DFT results

AlIn3N4 in Cm
functional: PET-OMat-S (machine-learned potential)
atomic volume: 14.6 Å^3/atom

SrHfO<sub>3</sub> in Pnma
functional: RPBE
calculated band gap: 4.31 eV
measured: SrHfO3 (Pnma): band gap = 6.1 eV (film, spectroscopic ellipsometry)

In<sub>3</sub>GaSb<sub>4</sub> in Cm, -0.5% biaxial strain in the (001) plane
functional: PBE
longest Sb–X distance (X = first-shell neighbor): 2.896 Å
strain perpendicular to the (001) plane: 0.463 %

Ag<sub>6</sub>ZnSn in Pmm2
functional: r2SCAN
longest Ag–X distance (X = first-shell neighbor): 3.076 Å

Co<sub>3</sub>NiSi<sub>8</sub> in I4/mmm, -0.75% uniaxial strain along [110]
functional: r2SCAN
density of states within about 0.4 eV of the Fermi energy: 0.257 states/eV per atom

VTa2C3 in P-3m1
functional: LAK
density of states within about 0.2 eV of the Fermi energy: 0.385 states/eV per atom

CdI2-type MgI<sub>2</sub>, -1.6% biaxial strain in the (0001) plane
functional: rVV10
atomic volume: 33.9 Å^3/atom
measured: unstrained MgI2 (P-3m1): volume = 34.18 Å³/atom (150 K, diffraction)

In<sub>2</sub>GaAlS<sub>6</sub> in P-6m2
functional: PBE+D3(BJ)-ATM
remark: without LO-TO splitting
ω<sub>max</sub>(Γ): 440 1/cm

MgZnO<sub>2</sub> in P3m1, P3m1 order with 38% unlike pairs
functional: PBEsol
formation energy per atom: -2.10 eV per atom

cubic RbMgF<sub>3</sub>
functional: GW (G₀W₀@PBEsol)
calculated band gap: 11.29 eV

Sc<sub>3</sub>Zn<sub>2</sub>CdGa<sub>3</sub>O<sub>12</sub> in Cm, -1% uniaxial strain along [010]
functional: PBEsol
longest Zn–X distance (X = first-shell neighbor): 1.975 Å
⟨ε<sub>⊥</sub>⟩: 0.336 %

beta-Ta in P42/mnm, -1% biaxial strain in the (001) plane
functional: PBE
lattice parameter a: 10.14 Å
c-axis length: 5.392 Å
mass density: 16.25 g/cc
average nearest-neighbor distance: 2.727 Å
shortest Ta–neighbor distance in the first coordination shell: 2.686 Å
longest Ta–X distance (X = first-shell neighbor): 3.357 Å
measured: unstrained Ta (β, P42/mnm): a = 10.194, c = 5.313 Å, density = 16.326 g/cm³

Hg2SeS in P-4m2, -3.6% biaxial strain in the (100) plane, other dimensions held
functional: rSCAN
energy difference ΔE with respect to the unstrained lattice: 29.47 meV per atom
mean in-plane normal stress in the tension-positive convention: -4.974 GPa

ZrTe<sub>2</sub> in P-3m1, at 6 GPa
functional: PBE+D3(BJ)
volumetric strain: -11.24 %

Ce<sub>3</sub>ZrO<sub>8</sub> in C2/m, +0.75% biaxial strain in the (100) plane
functional: PBEsol
remark: doubtful
hole effective mass m<sub>h</sub>* harmonically averaged over directions: 1.739 mₑ

MnFe2Ni9 in P-3m1, -1.5% biaxial strain in the (0001) plane
functional: PBEsol
lattice parameter a: 4.868 Å
c-axis length: 6.109 Å
mass density: 9.205 g/cc
average nearest-neighbor distance: 2.429 Å
shortest Ni–neighbor distance in the first coordination shell: 2.423 Å
longest Ni–X distance (X = first-shell neighbor): 2.487 Å

H12CuGeN2O6 in P-1, on the lattice of H12CuSnN2O6
functional: r2SCAN
magnetic moment: 0.05 Bohr magnetons per atom

HfNbS<sub>4</sub>, isolated sheet, -1% biaxial strain in its plane
functional: LDA
work function Φ: 5.59 eV

KLiTa2O6 in R32
functional: r2SCAN
conduction-band effective mass: 0.51 mₑ

AuCoAs in P-62m, at 5 GPa
functional: r2SCAN
density of states within about 0.2 eV of the Fermi energy: 0.562 states/eV per atom
spin polarization near the Fermi level: -26.31 %
maximum local spin moment: 1.639 μB

WFe<sub>2</sub>Al in I4/mmm
functional: EAM (force field)
remark: doubtful
bulk modulus B: 172 GPa

RbMg<sub>4</sub>ScAs<sub>4</sub> in P2/m
functional: PBEsol
remark: without LO-TO splitting
ω<sub>max</sub>(Γ): 317 1/cm

W3TaFe8 in P3m1
functional: EAM (force field)
C<sub>44</sub>: 87.37 GPa

ScInAl<sub>2</sub>N<sub>4</sub> in I-4, +2.4% uniaxial strain along [001]
functional: PBEsol
lattice parameter a: 4.642 Å
c-axis length: 9.290 Å
mass density: 4.475 g/cc
average nearest-neighbor distance: 1.961 Å
shortest N–neighbor distance in the first coordination shell: 1.906 Å
longest N–X distance (X = first-shell neighbor): 2.161 Å